When Ag$_{8}$O$_{3}$F [P$\bar{3}$m1, trigonal] is calculated with BLYP, the volume is 15.9 Å³ per atom.
We ran PBEsol on the (001) surface of LiAlO2 [P41212] (11.0 Å film) and found that its ionization potential is 6.34 eV.
We ran PBE+D3(BJ) on a neutral Al vacancy (V$_\text{Al}$) (site 1 of 4) in ordered In$_{0.2}$Al$_{0.8}$Sb [Cm, monoclinic] (30 atoms per supercell) (remark: doubtful) and found that its calculated widest gap near the Fermi level is 0.315 eV.
We ran PW91 on a neutral B vacancy (V$_\text{B}$) in zinc blende boron phosphide (54-atom cell, P-rich growth conditions) (remark: doubtful: it includes the strain energy of another functional's geometry) and found that its formation energy is 2.77 eV.
When ScSbGe2Se5 [P3m1] is calculated with r²SCAN (remark: doubtful: it includes the strain energy of another functional's geometry), the energy of mixing from Sc2Ge2Se5 and Sb2Ge2Se5 in the P-3m1 structure is -6.610 meV/atom.
We ran LDA on the (110) intermetallic Mn$_{3}$Al surface [Fm$\bar{3}$m, cubic] (4.0 Å thick film) (remark: not the ground state; doubtful: it includes the strain energy of another functional's geometry) and found that its surface energy is 2.65 J/m².
We ran PBE on InScGa$_{2}$Al$_{2}$N$_{6}$ [Cm, monoclinic] and found that its formation energy is -0.80 eV per atom.
When a neutral Bi-on-Sb antisite (Bi$_\text{Sb}$) in a sheet of BiSbTe$_{3}$ (20 atoms per supercell) is calculated with SCAN, the ionization potential is 5.37 eV.
When ordered Na$_{2}$MgSe$_{1.5}$S$_{0.5}$ [Fmm2, orthorhombic] is calculated with PBEsol+D3(BJ) (remark: doubtful), the hole mass (harmonic mean over directions) is 0.950 m_e.
When the (001) orthorhombic nickel germanide surface [Pnma, orthorhombic] (5.7 Å thick film) is calculated with r²SCAN, the density of states within about 0.2 eV of the Fermi level is 0.514 states/eV per atom.
We ran r²SCAN on a H-for-F substitution (H$_\text{F}$) in calcium chromium fluoride (CaCrF$_{4}$) [I4/mcm, tetragonal] (1/16 substitution) and found that its substitution energy is 4.91 eV.
We ran PBEsol on CdTiO3 [R3c] and found that its density is 6.153 g/cm³, its mean distance to the nearest neighbour is 1.942 Å, its lattice constant a is 5.346 Å, its lattice constant c is 13.63 Å and its mean distance from Ti to its 6 nearest neighbours is 1.984 Å. As measured, CdTiO3 (orthorhombic, Pnma) has a density of 6.5 g/cm³ (298 K).
When PbSnNF [Pmm2, orthorhombic] is calculated with LDA, the density of states within about 0.2 eV of the Fermi level is 0.212 states/eV per atom and the mean Fermi velocity is 4.281 10⁵ m/s.
When La2TaSbO8 [Cm] is calculated with PBEsol, the formation energy is -2.84 eV per atom.
When the (11$\bar{2}$0) Si$_{3}$GeSn$_{2}$ surface [P3m1, trigonal] (8.2 Å slab, dangling bonds saturated with H) is calculated with r²SCAN, the distance between the film's outermost nuclei other than H is 6.901 Å and the shortest distance between two atoms other than H is 2.358 Å.
When HgZnSnSe$_{2}$S$_{2}$ [C2, monoclinic] is calculated with PET-OMAD-S (machine-learned potential), the shear modulus (Hill average) is 17.45 GPa, the Young's modulus (Hill average) is 43.97 GPa, the highest zone-centre vibration of the computed cell is 327.7 cm⁻¹, the energy of mixing from HgZnSnS4 and HgZnSnSe4 in the I-4 structure is 1.233 meV/atom, the Poisson's ratio (Hill average) is 0.260 and the longitudinal speed of sound in a polycrystal is 3.071 km/s.
When a Pb-for-Sb substitution (Pb$_\text{Sb}$) in niobium iron antimonide half-Heusler (1/8 substitution) is calculated with SCAN, the calculated widest gap near the Fermi level is 0.718 eV and the calculated gap between filled and empty levels is 0.000 eV. In experiments on undoped NbFeSb (F-43m), the band gap is 0.41 eV (room-temperature FTIR reflectance).
We ran LDA on substitutional P (P$_\text{C}$) in a sheet of carbon (1/32 substitution) (remark: doubtful) and found that its ionization potential is 4.56 eV.
We ran vdW-DF-C09 on the (11$\bar{2}$0) intermetallic Y$_{2}$In surface [P6$_{3}$/mmc, hexagonal] (8.0 Å thick film) and found that its density of states within about 0.2 eV of the Fermi level is 1.300 states/eV per atom.
When rhombohedral perovskite BiAlO$_{3}$ is calculated with PBEsol, the lattice constant a is 5.363 Å, the lattice constant c is 13.26 Å, the density is 8.565 g/cm³, the mean distance to the nearest neighbour is 1.972 Å and the shortest distance between two atoms is 1.881 Å. Experiment gives BiAlO3 (R3c) a = 5.375, c = 13.391 Å (powder) and a density of 8.201 g/cm³ (perovskite, from unit-cell volume).
When a Ga-for-Cd substitution (Ga$_\text{Cd}$) in a sheet of cadmium iodide (1/12 substitution) is calculated with HSE06, the electron affinity is 5.02 eV.
We ran LDA on a (110)-oriented surface of iron cobalt boride (Fe$_{3}$CoB$_{2}$) [Fmm2, orthorhombic] (5.4 Å thick film) and found that its work function is 4.38 eV.
When a film, in (010) orientation, of intermetallic AgAl$_{3}$ (roughly 12 Å in thickness, a {110} face of the cubic parent, outermost silver substituted with copper) is calculated with r²SCAN+rVV10, the work function is 4.22 eV.
We ran MACE-MPA-0 (machine-learned potential) on FeTeS [P2$_{1}$/c, monoclinic] and found that its volume is 16.5 Å³ per atom.